DFT results

monoclinic LiYO2 (space group P21/c), -1.2% biaxial strain in the (001) plane
functional: HSE06@PBE
theoretical energy gap: 5.79 eV

monoclinic scandium aluminum nitride Sc₃AlN₄ (space group C2/m), (001) plane strained biaxially by -0.8%
functional: HSE06
theoretical energy gap: 1.30 eV

orthorhombic cadmium cobalt oxide CdCoO₂ (space group Pmc2₁), ferromagnetic order
functional: PBE+U
theoretical energy gap: 0.00 eV

monoclinic SnSSe (space group C2/m)
functional: PBE0@PBE
theoretical energy gap: 2.03 eV
measured: SnSSe (alloy, P-3m1): band gap = 1.59 eV (nanostructure, diffuse reflectance)

monoclinic cadmium mercury zinc selenide Cd₃HgZnSe₅ (space group Cm)
functional: HSE06
theoretical energy gap: 1.24 eV

tetragonal rubidium silver oxide RbAgO (space group I4/mmm), I-4 starting geometry
functional: PBEsol
theoretical energy gap: 1.48 eV

germanium selenide (GeSe), 2D form
functional: HSE06
theoretical energy gap: 1.25 eV

trigonal InVS₂Se₂ (space group P3m1)
functional: LDA
theoretical energy gap: 0.00 eV

TiRuIr2O8 (space group Cmm2), -1.6% uniaxial strain along [010]
functional: SCAN
theoretical energy gap: 0.00 eV

tetragonal strontium calcium zirconium oxide Sr₂CaZr₂O₇ (space group I4mm)
functional: r2SCAN
theoretical energy gap: 3.65 eV

monoclinic GeSi₂N₄ (space group Pm), (001) plane strained biaxially by -1.2%
functional: GFN1-xTB (tight binding)
theoretical energy gap: 3.75 eV

trigonal indium aluminum nitride InAlN₂ (space group P3m1)
functional: GW (G0W0 from PBEsol)
theoretical energy gap: 1.92 eV
measured: Al0.5In0.5N (alloy, wurtzite, P63mc): optical gap = 2.56 eV (film, sputtered on sapphire, degenerate n-type 10^20-10^21 cm-3, Burstein-Moss shifted)

tetragonal strontium aluminum zirconium oxide SrAl₂ZrO₆ (space group I-42m)
functional: HSE06@PBE
theoretical energy gap: 4.68 eV

rhombohedral Zn₂SSe (space group R3m)
functional: HSE06@PBE
theoretical energy gap: 2.52 eV

zinc blende SiGe, +1.6% equibiaxial strain in (110), other strain components zero
functional: LDA
theoretical energy gap: 0.41 eV
measured: Si0.5Ge0.5 (alloy, amorphous): optical gap = 1.43 eV (film, hydrogenated a-Si,Ge:H, about 50 at.% Ge, magnetron sputtered, Tauc plot)

monoclinic BaGeP₂O₈ (space group C2/m), keeping the BaMoP₂O₈ lattice
functional: PBEsol
theoretical energy gap: 3.64 eV

trigonal Al₃AsSb₂ (space group P3m1), shear strain of +1.5% between the [0001] and [1-100] directions
functional: PBE
theoretical energy gap: 0.40 eV

trigonal lead cadmium sulfide PbCdS₂ (space group P3m1), at a pressure of 1.5 GPa
functional: PBE0
theoretical energy gap: 2.39 eV

CuAgCr2Ti2S8 (space group Imm2), +2% uniaxial strain along [100]
functional: HSE06
theoretical energy gap: 0.57 eV

NiCu9Al2 (space group P-3m1), at 2.5 GPa
functional: PBEsol
theoretical energy gap: 0.00 eV

rhombohedral SnGeSeTe (space group R3m), (11-20) plane strained biaxially by +1%
functional: PBE0@PBE
theoretical energy gap: 1.06 eV

trigonal ReSTe (space group P-3m1), keeping the WSTe lattice
functional: PBE+D3(BJ)
theoretical energy gap: 0.00 eV

cubic Tl₂TeCl₆ (space group Fm-3m), ε_[001] = -2%, uniaxial
functional: LDA
theoretical energy gap: 2.03 eV

cadmium tin bromide Cd₂SnBr₆, 2D form
functional: PBE
theoretical energy gap: 2.61 eV

tetragonal titanium tungsten chromium carbide TiWCr₂C₂ (space group P4mm)
functional: r2SCAN
theoretical energy gap: 0.00 eV

hexagonal palladium ruthenium silicide PdRuSi (space group P-62m), (0001) plane strained biaxially by -1%
functional: PBEsol
theoretical energy gap: 0.00 eV

8H-SiC (space group P63mc), -4.5% uniaxial strain along [0001]
functional: LDA
theoretical energy gap: 1.32 eV
measured: unstrained SiC (8H, P63mc): band gap = 2.86 eV (indirect, exciton gap)

bixbyite scandium oxide
functional: PBEsol
remark: doubtful
theoretical energy gap: 3.87 eV
measured: band gap = 6.3 eV

orthorhombic zirconium hafnium selenide ZrHfSe₄ (space group Pmmn)
functional: PBE
theoretical energy gap: 0.22 eV

triclinic H₂ZnSO₅ (space group P-1), (100) plane strained biaxially by -2.4%
functional: HSE06@PBE
theoretical energy gap: 6.76 eV

Mo4S3Se4Te (space group Pm), +1% uniaxial strain along [010]
functional: PBE+D3(BJ)
theoretical energy gap: 0.53 eV

trigonal indium gallium aluminum nitride InGaAlN₃ (space group P3m1)
functional: GW (G0W0 from PBE)
theoretical energy gap: 1.53 eV